Calculated properties

Q: What does DFT (PBEsol) give for cadmium substituting for gallium (Cd_Ga) in BaSbGaS4 (P21/m, monoclinic) (sublattice concentration 1/4)?
A: The energy of substitution is 1.99 eV.

Q: What does r²SCAN+D3(BJ) give for TaWO4 (Cm, monoclinic)?
A: The unit-cell edge length a is 9.989 angstrom, the lattice constant b is 2.884 angstrom, the c-axis lattice parameter is 5.011 angstrom, the calculated density is 10.01 g cm⁻³, the mean nearest-neighbour (NN) spacing is 2.036 angstrom and the interaxial angle β in the conventional cell is 99.77 deg.

Q: What does DFT (r2SCAN) give for Y5PdTe4(110) surface (I4/m, tetragonal) (13.4 Å slab)?
A: The calculated bandgap is 0.00 eV.

Q: What does PET-OMAD-S (machine-learned potential) give for ordered Rb0.5Li0.5Br (Immm, orthorhombic)?
A: The mean atomic volume is 30.6 Å³ per atom.
In the lab, Rb0.5Li0.5Br (Cmcm) shows a volume of 31.56 Å³/atom (diffraction).

Task: estimate the DFT (PBEsol) result for Ir5Pt (Cmmm).
Answer: Debye temperature from elastic constants 415.6 K

Q: What does DFT (r2SCAN) give for Ti6CoCu(100) surface (I4/mmm, tetragonal) (4.2 Å slab)?
A: The calculated bandgap is 0.00 eV.

Task: estimate the MS-B86bl result for GaSiO3(11-20) surface (P-31m, trigonal) (9.4 Å slab).
Answer: calculated min. direct gap 3.691 eV

Q: What does MS0 give for Li3Ba2NbN4 (C2/c, monoclinic) (remark: doubtful: it includes the strain energy of another functional's geometry)?
A: The formation energy is -0.94 eV atom⁻¹.

Q: What does r²SCAN+SOC give for ZrPtZn2(110) surface (F-43m, cubic) (8.9 Å slab)?
A: The surface energy σ is 1.52 J/m².

Task: estimate the DFT (r2SCAN) result for the (101) surface of La3W2N6 (I4/mmm) (11.7 Å film).
Answer: density of electronic states g(E) within roughly 0.2 eV on either side of the Fermi level 0.242 states/eV per atom

Task: estimate the DFT (PBEsol) result for RhPd5 (Cmmm).
Answer: density of electronic states g(E) within roughly 0.2 eV on either side of the Fermi level 2.030 states/eV per atom

Q: What does PBEsol+DMFT give for RuTlTeO6(11-20) surface (P312, trigonal) (5.3 Å slab)?
A: The calculated bandgap is 0.00 eV.

Q: What does r²SCAN+D3(BJ)-ATM give for antimony substituting for silicon (Sb_Si) in wurtzite-stannite Cu2ZnSiS4 (sublattice concentration 1/4)?
A: The net spin magnetic moment per cell is 1 Bohr magnetons and the maximum local spin moment is 0.170 Bohr magnetons.

Q: What does hybrid DFT (HSE06) give for Hf4RhPd(010) surface (Cmmm, orthorhombic) (10.5 Å slab)?
A: The work function φ is 4.25 eV.

Task: estimate the DFT (PBEsol) result for the (10-10) surface of SrAgIn (P-62m) (20.2 Å film).
Answer: density of electronic states g(E) within roughly 0.2 eV on either side of the Fermi level 0.594 states/eV per atom

Task: estimate the TM result for Ti3Pt3Ge2Si(100) surface (Imm2, orthorhombic) (6.2 Å slab) (remark: doubtful: it includes the strain energy of another functional's geometry).
Answer: surface energy σ 2.33 J/m²